Calculated properties

PBEsol predicts that a neutral vacancy on the Pb sublattice (VPb) (next to 6 Se) in Pb$_2$Sn$_8$Se$_5$Te$_5$ (P1, no. 1) (40-atom cell) has a computed energy of the lowest unoccupied state relative to the highest occupied state of 0.000 eV. PBEsol predicts that the (11-20) surface of Ti3MoC3N (R3m) (7.6 Å film) has a work function Φ of 3.86 eV. HSE06 predicts that neutral interstitial H (H$_\text{i}$) in Fr$_2$AgSbCl$_6$ (Fm$\bar{3}$m, no. 225) (30-atom cell, from the pure elements) has a defect formation enthalpy ΔH$_f$ of 2.49 eV. In experiments on undoped Si (diamond-type), the band gap is 1.1 eV (indirect). r2SCAN+rVV10 predicts that neutral interstitial He (He$_\text{i}$) in Si (P2$_1$/m, no. 11) (36-atom cell) has a computed maximum gap around the Fermi energy of 0.974 eV and a computed energy of the lowest unoccupied state relative to the highest occupied state of 0.974 eV. r2SCAN gives a neutral vacancy on the K sublattice (VK) (site 2 of 2) in K$_2$SnTeO$_6$ (R3, no. 146) (40-atom cell) a computed maximum gap around the Fermi energy of 3.276 eV and a computed energy of the lowest unoccupied state relative to the highest occupied state of 0.000 eV. r2SCAN predicts that Ca$_7$ZnRu$_2$O$_{12}$ (R32, no. 155) has a degree of spin polarisation around E$_F$ of -98.58 %, a maximum local spin moment of 1.468 μ_B and a ΔH$_{mix}$ relative to Ca$_4$RuO$_6$ (R$\bar{3}$c) and Zn$_4$RuO$_6$ (R$\bar{3}$c) of -22.58 meV atom⁻¹. PBEsol gives a neutral vacancy on the Al sublattice (VAl) in Ti$_2$RuAl$_3$ (P6$_3$/mmc, no. 194) (36-atom cell) a D(E) averaged from about 0.4 eV below to about 0.4 eV above E$_F$ of 0.960 states/eV per atom. Experimentally, YInO3 (P63cm) has a band gap of 3.8 eV (powder, diffuse reflectance edge). HISS gives YInO$_3$ (Pnma, no. 62) a computed energy band gap of 5.22 eV. TM gives MnCoCuNi (Pmmm, no. 47) a net magnetic moment μ of 1.38 μ_B/atom. PBEsol predicts that Y$_3$CuZn$_2$ (P4/mmm, no. 123) has a D(E) averaged from about 0.2 eV below to about 0.2 eV above E$_F$ of 0.974 states/eV per atom, a Voigt–Reuss–Hill shear modulus of 34.32 GPa, a modulus of elasticity (Hill average) of 88.50 GPa, a C$_{11}$ of 105.6 GPa, a C$_{12}$ of 55.07 GPa and a C$_{13}$ of 51.56 GPa. r2SCAN predicts that Sc substituting for La in LaFe (R-3m) (1 in 14) has a D(E) averaged from about 0.4 eV below to about 0.4 eV above E$_F$ of 1.046 states/eV per atom, a degree of spin polarisation around E$_F$ of -34.12 %, a total spin magnetic moment of the cell of 25.68 μ_B and a maximum local spin moment of 2.660 μ_B. r2SCAN gives a Li$_2$S(11$\bar{2}$0) slab (P6$_3$/mmc, no. 194) (9.7 Å film) a ⟨d$_{NN}$⟩ of 2.299 Å, a film thickness t from the outermost nuclear positions of 7.678 Å and a minimum distance between any two atoms of 2.205 Å. PBEsol predicts that a Cl-on-O substitution (ClO) (next to 2 Al and 1 As) in AlAsO$_4$ (Cmmm, no. 65) (1 in 32) has a computed maximum gap around the Fermi energy of 0.857 eV and a computed energy of the lowest unoccupied state relative to the highest occupied state of 0.000 eV. rVV10 gives an As-on-P substitution (AsP) in MgNiP (P6$_3$/mmc, no. 194) (1 in 8) a D(E) averaged from about 0.4 eV below to about 0.4 eV above E$_F$ of 0.480 states/eV per atom. TM predicts that Pt$_2$NiZn (I4/mmm, no. 139) has a net magnetic moment μ of 0.31 μ_B/atom. PET-OMat-S (machine-learned potential) predicts that Y4InSe3 (I4/mmm) (remark: without LO-TO splitting) has a highest phonon wavenumber at q = 0 (without LO–TO splitting) of 196 1/cm. HSE06 gives MgMn$_2$P$_2$O$_8$F$_2$ (P1, no. 1) a lattice constant a of 5.119 Å, a unit cell dimension b of 5.391 Å and a lattice constant c of 7.424 Å. HSE06 gives a NbCu$_2$(10$\bar{1}$0) slab (P6$_3$/mmc, no. 194) (4.2 Å film) a D(E) averaged from about 0.2 eV below to about 0.2 eV above E$_F$ of 0.287 states/eV per atom. vdW-DF-C09 gives a two-dimensional (2D) nanosheet of Zr$_3$S$_2$Se$_3$Te an electron affinity χ of 5.13 eV. r2SCAN+rVV10 predicts that a SrPdTe(110) slab (I4$_1$md, no. 109) (14.1 Å film) has an ionisation energy of 3.80 eV. PBEsol predicts that LaNi2GeSb (P4/nmm) has a D(E) averaged from about 0.2 eV below to about 0.2 eV above E$_F$ of 0.479 states/eV per atom. optB88-vdW gives Ag$_6$InAu (P4/mmm, no. 123) (remark: doubtful: it includes the strain energy of another functional's geometry) a ΔH$_{mix}$ relative to Ag$_3$In (Pm$\bar{3}$m) and Ag$_3$Au (Pm$\bar{3}$m) of -3.986 meV atom⁻¹. HSE06 predicts that a thin (110)-oriented layer of MnRhTe (about 11 Å thick (on the ordered crystal's own axes)) has a computed energy band gap of 0.00 eV. r2SCAN gives Se substituting for N (site 2 of 2) in AuAgC4N4 (P2/c) (1 in 16) an energy of substitution of 2.02 eV.